[r²SCAN+rVV10] Pb5C4Ge in R3m: density of states within about 0.2 eV of the Fermi level = 0.179 states/eV per atom
[r²SCAN] Sn3Se4Te2 in P-3m1 (remark: doubtful: the k-mesh, or the interpolation on it, may be too coarse): density of states within about 0.2 eV of the Fermi level = 0.211 states/eV per atom
[WC] HfNiSi2 in P4/mmm: density of states within about 0.2 eV of the Fermi level = 0.458 states/eV per atom, mean Fermi velocity = 5.102 10⁵ m/s
[GGA-PBE] NiCu in P-6m2, -3% biaxial strain in the (0001) plane (remark: doubtful): density of states within about 0.2 eV of the Fermi level = 1.151 states/eV per atom
[r²SCAN] ZrVW in Imma: density of states within about 0.2 eV of the Fermi level = 1.177 states/eV per atom
[r²SCAN] Ni3In2Bi2 in C2/m, +4.5% biaxial strain in the (100) plane, other dimensions held: density of states within about 0.2 eV of the Fermi level = 0.540 states/eV per atom, energy relative to the unstrained cell = 41.03 meV/atom, mean in-plane stress, positive in tension = 6.730 GPa
[GGA-PBEsol] MnCo3 in Pmmm (remark: doubtful): density of states within about 0.2 eV of the Fermi level = 1.293 states/eV per atom, mean Fermi velocity = 2.966 10⁵ m/s, spin polarisation near the Fermi level = -30.24 %, largest spin moment on one atom = 1.559 μB; vs measured: Co0.75Mn0.25 (alloy, Fm-3m): ordered moment = 0.6 μB (for Co, average moment)
[vdW-DF-C09] MoReS2Se2 in P3m1: density of states within about 0.2 eV of the Fermi level = 0.499 states/eV per atom
[rSCAN] ScHf2Nb in Pmm2, +0.75% biaxial strain in the (001) plane: density of states within about 0.2 eV of the Fermi level = 0.807 states/eV per atom, mean Fermi velocity = 3.242 10⁵ m/s
[optB88-vdW] Pd2CoNiO4 in P2/m: density of states within about 0.2 eV of the Fermi level = 0.529 states/eV per atom, spin polarisation near the Fermi level = 46.96 %, largest spin moment on one atom = 0.577 μB
[GGA-PBEsol] MoNiP2 in P-3m1, on the lattice of CrNiP2: density of states within about 0.2 eV of the Fermi level = 0.252 states/eV per atom
[WC] SnCdTeSe in P1, on the lattice of SnGeTeSe: density of states within about 0.2 eV of the Fermi level = 0.222 states/eV per atom
[LDA] PdAl in Pm-3m, on the lattice of PdCu: density of states within about 0.2 eV of the Fermi level = 0.292 states/eV per atom, mean Fermi velocity = 10.20 10⁵ m/s
[LDA] MoRu in P-6m2: density of states within about 0.2 eV of the Fermi level = 0.907 states/eV per atom, mean Fermi velocity = 5.043 10⁵ m/s
[optB86b-vdW] In3NAs2 in P3m1: density of states within about 0.2 eV of the Fermi level = 0.128 states/eV per atom
[LDA] antiperovskite La3InN in Pm-3m: density of states within about 0.2 eV of the Fermi level = 0.527 states/eV per atom
[GGA-PBEsol] MnCo7 in P4/mmm: density of states within about 0.2 eV of the Fermi level = 1.496 states/eV per atom, spin polarisation near the Fermi level = -19.58 %, largest spin moment on one atom = 1.648 μB
[GGA-PBE] LiPt4Au2Cd in Pmmm: density of states within about 0.2 eV of the Fermi level = 0.481 states/eV per atom
[GGA-PBEsol] TaNi3Cu3Ga in Pmmm, at 12 GPa: density of states within about 0.2 eV of the Fermi level = 0.917 states/eV per atom
[optB86b-vdW] LuNi2B2C in I4/mmm: density of states within about 0.2 eV of the Fermi level = 0.496 states/eV per atom
[GGA-PBEsol] YZnSi in P-62m: density of states within about 0.2 eV of the Fermi level = 0.632 states/eV per atom
[revTPSS] In2SbBr in P-6m2, at 1.5 GPa: density of states within about 0.2 eV of the Fermi level = 0.317 states/eV per atom
[GGA-PBE] W7Mo in C2/m, -0.8% uniaxial strain along [010]: density of states within about 0.2 eV of the Fermi level = 0.480 states/eV per atom, energy relative to the unstrained cell = 1.160 meV/atom, uniaxial stress, positive in tension = -2.941 GPa
[revTPSS] RhNi in R-3m: density of states within about 0.2 eV of the Fermi level = 1.480 states/eV per atom, mean Fermi velocity = 3.462 10⁵ m/s, spin polarisation near the Fermi level = -24.46 %, largest spin moment on one atom = 0.786 μB